DFT results

r²SCAN predicts that RbScO2 (space group P63/mmc) (-1.5% biaxial strain in the (0001) plane) has a hole mass (harmonic mean over directions) of 1.290 m_e, an energy relative to the unstrained cell of 5.968 meV/atom and a mean in-plane stress, positive in tension of -4.482 GPa.
Measurements on unstrained BaTiO3 (R3m) find a highest zone-centre phonon of 522 cm⁻¹ (single crystal, Raman scattering). rigid-ion Morse (force field) predicts that rhombohedral barium titanate (+2.4% equibiaxial strain in (0001), other strain components zero) (remark: doubtful; without LO-TO splitting) has a top optical phonon of 615 cm-1.
GGA-PBEsol predicts that Cs₂Pt₃S₂Se₂ (space group Fmm2) ((001) biaxial strain, ε = -1%) has a hole mass (harmonic mean over directions) of 1.083 m_e, an energy relative to the unstrained cell of 1.420 meV/atom and a mean in-plane stress, positive in tension of -0.808 GPa.
GGA-PBE gives GaAlBAs3 (space group P3m1) (-0.8% biaxial strain in the (0001) plane) a volume of 20 Å³/atom.
GGA-PBEsol gives In₃NPAs (space group P3m1) an energy of formation of 0.0 eV/atom.
LDA gives Ti3Sn (space group Cmcm) (+2% uniaxial strain along [010]) a volume of 17 Å³/atom.
GFN1-xTB (tight binding) gives Ni₄GeSi₃ (space group Pm) (remark: doubtful: it relaxed to a cell whose proportions differ from the given one's by over 8%) a lowest optical phonon at the zone centre (negative if imaginary) of 77.02 cm⁻¹.
r²SCAN gives Sr₂HfRuO₆ (space group P4/mbm) a density of states within about 0.4 eV of the Fermi level of 0.179 states/eV per atom, a spin polarisation near the Fermi level of -91.11 % and a largest spin moment on one atom of 1.174 μB.
MACE-MPA-0 (machine-learned potential) predicts that Zr₂Ti₃N₅ (space group R3̄m) ((0001) biaxial strain, ε = -1.5%) has a volume of 10 Å³/atom.
GGA-PBE predicts that In2SbAs (space group P-4m2) has a volume of 33 Å³/atom.
GGA-PBE gives a 2D sheet of manganese(II) bromide (MnBr₂) (biaxially strained in plane by +1.5%) a mean distance to the nearest neighbour of 2.718 Å, a height between the outermost atoms of 2.968 Å, a shortest distance from Br to its first shell of neighbours of 2.718 Å and a longest distance from Br to its first shell of neighbours of 2.718 Å.
GGA-PBE predicts that Ti₃Te₄ (space group C2/m) has a lattice constant a of 14.40 Å, a lattice constant b of 3.811 Å, a lattice constant c of 7.079 Å, a density of 6.404 g/cm³, a mean distance to the nearest neighbour of 2.759 Å and a β of the conventional cell of 119.2 °.